| Compound | Symmetry | Case | Method | Remark | Result | measured |
|---|---|---|---|---|---|---|
| tetragonal PbZn4Se5 (lead zinc selenide) | I4/mmm, no. 139 | external pressure of 3 GPa | DFT (PBE) | doubtful | N(E) within ~0.2 eV of E_F 0.167 states/eV per atom | - |
| rhombohedral intermetallic Zr2V3Fe | R-3m, no. 166 | - | DFT (PBEsol) | - | lattice parameter a 5.163 angstrom; length of lattice vector c 11.95 angstrom; mass density 7.064 g/cm^3; ⟨d_NN⟩ 2.621 angstrom | - |
| monteponite (cadmium oxide) | - | [110] axis strained uniaxially by +0.8% | DFT (PBEsol) | - | E(ε) − E(0) 0.315 meV atom⁻¹; σ (uniaxial, tension positive) 0.971 GPa | - |
| hexagonal intermetallic Sc2GaBi3 | P-6m2, no. 187 | -0.75% (11-20) biaxial strain | DFT (PBE) | - | perpendicular strain ε_⊥ along the (11-20) normal 1.284 % | - |
| orthorhombic ordered Ta0.25Nb0.75N | Pmmm, no. 47 | - | DFT (PBE) | - | V/N 11 Å³ per atom | - |
| trigonal TaRuCN | P3m1, no. 156 | - | TPSS | - | N(E) within ~0.4 eV of E_F 0.530 states/eV per atom | - |
| monoclinic Ge4Si3C | Cm, no. 8 | biaxially strained by -3.6% in the (001) plane, cell otherwise fixed | PET-MAD-S 1.6 (machine-learned potential) | - | E(ε) − E(0) 35.29 meV atom⁻¹; mean biaxial stress (tension positive) -9.140 GPa | - |
| monoclinic ordered Sc0.25Ga0.25Al0.5N | Pm, no. 6 | +3.6% [001]/[010] shear strain | PW91 | doubtful | hole eff. mass (directional harmonic avg.) 1.984 m₀ | - |
| monoclinic In2Ga2N3As | Cm, no. 8 | - | DFT (PBE) | - | DOS at E_F 0.120 states/eV per atom | - |
| trigonal intermetallic CoAg2Al5 | P-3m1, no. 164 | uniaxial [0001] strain of +1.6%, laterally clamped | DFT (PBE) | - | ⟨d_NN⟩ 2.710 angstrom; d_min(Al–first shell) 2.453 angstrom; maximum first-shell bond length around aluminum 2.928 angstrom | - |
| trigonal CoZnTe2 (cobalt zinc telluride) | P-3m1, no. 164 | [11-20] axis strained uniaxially by +1.5% | DFT (PBEsol) | - | N(E) within ~0.2 eV of E_F 0.694 states/eV per atom; avg. Fermi velocity v_F 4.389 10⁵ m/s; E(ε) − E(0) 0.827 meV atom⁻¹; σ (uniaxial, tension positive) 1.130 GPa | - |
| hcp cobalt | - | +0.8% (0001) biaxial strain | DFT (r2SCAN) | - | lowest optical phonon frequency at Γ (imaginary shown as negative) -281.8 cm⁻¹ | - |
| CrB-type calcium monosilicide | - | - | rSCAN | doubtful | avg. Fermi velocity v_F 3.642 10⁵ m/s | - |
| Cs2Te3 | Cmc21 | - | DFT (r2SCAN) | - | incompressibility 11 GPa | - |
| orthorhombic LiAgH2O2 | Pma2, no. 28 | external pressure of 6 GPa | hybrid DFT (HSE06) | - | theoretical band gap 2.6 eV | - |
| orthorhombic W2MoSi6 (tungsten molybdenum silicide) | C222, no. 21 | +1% (001) biaxial strain | DFT (PBEsol) | without LO-TO splitting | highest Γ-point phonon frequency 421 cm⁻¹ | - |
| tetragonal Pb2NiN2 (lead nickel nitride) | I4/mmm, no. 139 | - | DFT (PBE) | doubtful: it includes the strain energy of another functional's geometry | formation enthalpy 0.7 eV/atom | - |
| tetragonal Na2BaNBr | P4/mmm, no. 123 | +1% (110) biaxial strain | MACE-MPA-0 (machine-learned potential) | - | V/N 27 Å³ per atom | - |
| orthorhombic TiCO4 | Cmmm, no. 65 | - | SCAN | doubtful: so small a gap may close between the k-points | theoretical band gap 0.1 eV | - |
| α-cristobalite-like carbon dioxide | P4_12_12, no. 92 | - | HSE06@PBE | - | theoretical direct band gap 9.201 eV | - |
| trigonal Ge2SbGaS5 | P3m1, no. 156 | - | DFT-LDA | doubtful: it includes the strain energy of another functional's geometry | formation enthalpy -0.4 eV/atom | - |
| orthorhombic ordered TlGaSe0.5Te1.5 | Fmm2, no. 42 | - | hybrid DFT (HSE06) | - | theoretical direct band gap 0.730 eV | - |
| tetragonal Sr2SbNbO6 | P4/mmm, no. 123 | - | DFT (PBE) | - | formation enthalpy -2.4 eV/atom | - |
| hexagonal ordered Si0.5Ge0.5 | P6_3/mmc, no. 194 | uniaxial [11-20] strain of +2.4%, laterally clamped | Tersoff (force field) | without LO-TO splitting | highest Γ-point phonon frequency 492 cm⁻¹ | Si0.5Ge0.5 (diamond-type random alloy, Fd-3m): highest zone-centre phonon = 490 cm⁻¹ (film, 300 K, Raman scattering) |
| rhombohedral intermetallic Au2In3Sn | R3m, no. 160 | [1-100] axis strained uniaxially by +0.5% | PBE+D3(BJ) | - | N(E) within ~0.2 eV of E_F 0.356 states/eV per atom | - |
| bcc molybdenum | - | external pressure of 3 GPa | DFT (PBE) | - | V/N 16 Å³ per atom | Mo (Im-3m) at ambient pressure: volume = 15.58 Å³/atom (diffraction) |
| hexagonal molybdenum phosphide | - | - | DFT (PBE) | - | V/N 15 Å³ per atom | volume = 14.35 Å³/atom (diffraction) |
| TiSiO4 | P21/c | - | DFT (r2SCAN) | - | mean bond length between the Ti site and its 6 nearest neighbours 1.949 angstrom | - |
| orthorhombic perovskite BTO | - | +0.75% (010) biaxial strain | rigid-ion Morse (force field) | doubtful | E(ε) − E(0) 1.525 meV atom⁻¹; mean biaxial stress (tension positive) 2.523 GPa | - |
| monoclinic ordered SnS0.5Se0.5 | P2_1/m, no. 11 | - | hybrid DFT (HSE06) | doubtful: it includes the strain energy of another functional's geometry | energy difference ΔE with respect to the Pmn21 ordered configuration 0.953 meV atom⁻¹ | - |
| rhombohedral ScZnAlO4 (scandium zinc aluminum oxide) | R3m, no. 160 | -1% (0001) biaxial strain | rigid-ion Morse (force field) | - | E(ε) − E(0) 2.039 meV atom⁻¹; mean biaxial stress (tension positive) -3.144 GPa | - |
| trigonal InGaSbBr | P3m1, no. 156 | - | DFT-LDA | - | theoretical band gap 0.0 eV | - |